Fr₄HgP₂ (space group C2/m, monoclinic)
functional: DFT-PBEsol
remark: doubtful: it relaxed to a cell whose proportions differ from the given one's by over 8%
volume: 44.7 A^3/atom

(110) CdSbSe₂I surface (space group C2/m, monoclinic), 7.9 Å film
functional: hybrid DFT (HSE06)
VBM depth below vacuum: 6.57 eV

Cs₂Te₃ (space group Immm, orthorhombic), neutral Cs self-interstitial (Csᵢ), 35-atom cell, Cs-rich
functional: hybrid DFT (HSE06)
remark: doubtful: it includes the strain energy of another functional's geometry
formation energy: 0.60 eV

HfTiN2 (space group I41/amd), (001) surface, 4.4 Å film
functional: r²SCAN+rVV10
remark: doubtful: it includes the strain energy of another functional's geometry
E_surf: 1.87 J/m^2

Pt₃Cu₂In (space group Cmmm, orthorhombic)
functional: DFT-PBEsol
volume: 14.5 A^3/atom

Zn3Ta2O8 (space group C2/c), Lu substituting for Ta, 1 in 4
functional: DFT (LDA)
computed width of the largest electronic gap close to EF: 3.356 eV
computed E_LUMO − E_HOMO: 0.000 eV
measured: undoped Zn3Ta2O8 (C2/c): band gap 4.5 eV (powder, UV-Vis diffuse reflectance)

FrCuCl₃ (space group C2/c, monoclinic)
functional: HSEsol
computed width of the largest electronic gap close to EF: 2.655 eV
computed E_LUMO − E_HOMO: 2.616 eV
maximum atom-resolved spin moment: 0.630 Bohr magnetons

ZrSnS₃Se (space group Cm, monoclinic), neutral S-site vacancy (V_S) (site 3 of 3), 36-atom cell, from the pure elements
functional: HSE06+D3(BJ)
remark: doubtful: it includes the strain energy of another functional's geometry
formation energy: 1.97 eV

Ca₄BiTe₂I (space group I4/mmm, tetragonal), substitutional Sn on the Bi site (Sn_Bi), 1 in 4
functional: DFT (r2SCAN)
energy of substitution: 1.81 eV

ordered KNi₂Te₁.₅Se₀.₅ (space group Amm2, orthorhombic)
functional: DFT (r2SCAN)
remark: doubtful: the cell and its end members may not have kept one structure
energy of mixing ΔE_mix (reference states: KNi₂Te₂ and KNi₂Se₂, both in space group I4/mmm): 1.463 meV/atom

(10-10) Bi₂AsTe surface (space group R-3m, rhombohedral), 7.8 Å film
functional: v2-sregTM
remark: doubtful
electronic density of states near the Fermi level (within about 0.2 eV): 0.477 states/eV per atom

(10-10) NiIn₆Bi₂ surface (space group P-62m, hexagonal), 6.9 Å film
functional: DFT (r2SCAN)
E_surf: 0.33 J/m^2

Nb₅V (space group C2/m, monoclinic)
functional: PET-MAD-S 1.6 (machine-learned potential)
lowest q = 0 optical phonon frequency ν_opt (minus sign if imaginary): 98.65 cm^-1

MgVGe (space group P4/nmm, tetragonal), neutral vanadium-site vacancy (v_V), 24-atom cell
functional: DFT (r2SCAN)
mean outward relaxation of the nearest neighbours around the defect: -0.015 Å
maximum displacement of a host atom from its unrelaxed position: 0.134 Å

(10-10) UPtSn surface (space group P-62m, hexagonal), 12.6 Å film
functional: BLYP+SOC
electronic density of states near the Fermi level (within about 0.2 eV): 1.811 states/eV per atom
maximum atom-resolved spin moment: 2.285 Bohr magnetons
maximum absolute local orbital moment: 2.590 Bohr magnetons

SrAu₅Ga (space group I-4m2, tetragonal)
functional: hybrid DFT (HSE06)
electronic density of states near the Fermi level (within about 0.2 eV): 0.259 states/eV per atom

Fe3Al (space group Fm-3m), Ga substituting for Fe (next to 8 Fe), 16.7% Ga
functional: DFT (r2SCAN)
remark: doubtful: the cells may differ in a second way, such as a distortion that only some of them made, so their differences needn't come from the stated change
average bond length at the dopant site (8 nearest neighbors): 2.552 Å
volume change per atom: 3.820 %

Li₂SnO₃ (space group Cmc2₁, orthorhombic)
functional: DFT-PBEsol
volume: 11.9 A^3/atom

(10-10) MgAu₄CuAl₂ surface (space group R-3m, rhombohedral), 5.1 Å film
functional: DFT (r2SCAN)
remark: doubtful: the cells may differ in a second way, such as a distortion that only some of them made, so their differences needn't come from the stated change
electronic density of states near the Fermi level (within about 0.2 eV): 0.305 states/eV per atom

Cs2RhF4Cl2 (space group I4/mmm), (100) surface, 10.4 Å film
functional: DFT (r2SCAN)
VBM depth below vacuum: 6.59 eV

Ti₂O₃ (space group Immm, orthorhombic)
functional: hybrid DFT (HSE06)
remark: doubtful: it relaxed to a cell whose proportions differ from the given one's by over 8%
electronic density of states near the Fermi level (within about 0.4 eV): 0.065 states/eV per atom

SnSiGe2 (space group P-4m2), Pb substituting for Si (site 2 of 2), 1 in 6
functional: DFT (r2SCAN)
lattice parameter a: 4.165 Å
length of lattice vector c: 17.71 Å
average bond length at the dopant site (4 nearest neighbors): 2.686 Å
volume change per atom: 3.172 %

(010) Ba₄Sr₃Ca₂ surface (space group C2/m, monoclinic), 13.3 Å film
functional: r²SCAN+SOC
computed energy band gap: 0.00 eV

Hf₂CuGe (space group P2₁/m, monoclinic)
functional: DFT (r2SCAN)
computed energy band gap: 0.00 eV

BaMnCO₃F₂ (space group P6₃/m, hexagonal), substitutional N on the O site (N_O), 1 in 18
functional: DFT (r2SCAN)
total spin magnetic moment of the cell: 29 Bohr magnetons
maximum atom-resolved spin moment: 4.317 Bohr magnetons

(010) Tl₂Cu₂HfSe₄ surface (space group C2/m, monoclinic), 5.8 Å film
functional: hybrid DFT (HSE06)
average nearest-neighbor distance ⟨dNN⟩: 2.544 Å
film thickness measured between the outermost atomic centers: 6.610 Å
min. internuclear distance: 2.382 Å

Cs₂KRhF₆ (space group Fm-3m, cubic), substitutional Ba on the K site (Ba_K), 1 in 4
functional: r²SCAN+D3(BJ)-ATM
computed width of the largest electronic gap close to EF: 1.800 eV
computed E_LUMO − E_HOMO: 0.000 eV

CoSn2 (space group I4/mcm), Pt substituting for Sn, 1 in 16
functional: v2-sregTM
electronic density of states near the Fermi level (within about 0.4 eV): 0.648 states/eV per atom

(11-20) NiAgCu₂ surface (space group R3m, rhombohedral), 6.6 Å film
functional: EAM (force field)
E_surf: 1.40 J/m^2

(110) LuPb₂ surface (space group I4/mmm, tetragonal), 10.9 Å film
functional: r²SCAN+SOC
E_surf: 0.61 J/m^2

CaIn₅O₈ (space group F-43m, cubic), substitutional Zn on the In site (Zn_In) (4-fold site), 1 in 20
functional: hybrid DFT (HSE06)
remark: doubtful
energy of substitution: -1.05 eV

MgGa₃ (space group I4/mmm, tetragonal)
functional: DFT (r2SCAN)
lattice parameter a: 4.080 Å
length of lattice vector c: 8.569 Å